First-principles data

gadolinium scandium germanide GdScGe in I4/mmm by rMS-RPBEl => total magnetic moment per atom 2.66 μB per atom; vs experimental value: net moment = 2.37 μB/atom (from the magnetisation at 70 kOe)